Computed values

1. K$_2$Cd(CN)$_4$ [#227]: MS2 V/N 24.4 Å3/atom [experiment: volume = 24.06 Å³/atom (diffraction)]
2. rhombohedral Bi2Te3 [R-3m]: MACE-MPA-0 (a learned potential that was trained on PBE), at its own relaxed structure and not DFT's V/N 36.2 Å3/atom [experiment: volume = 33.87 Å³/atom (diffraction)]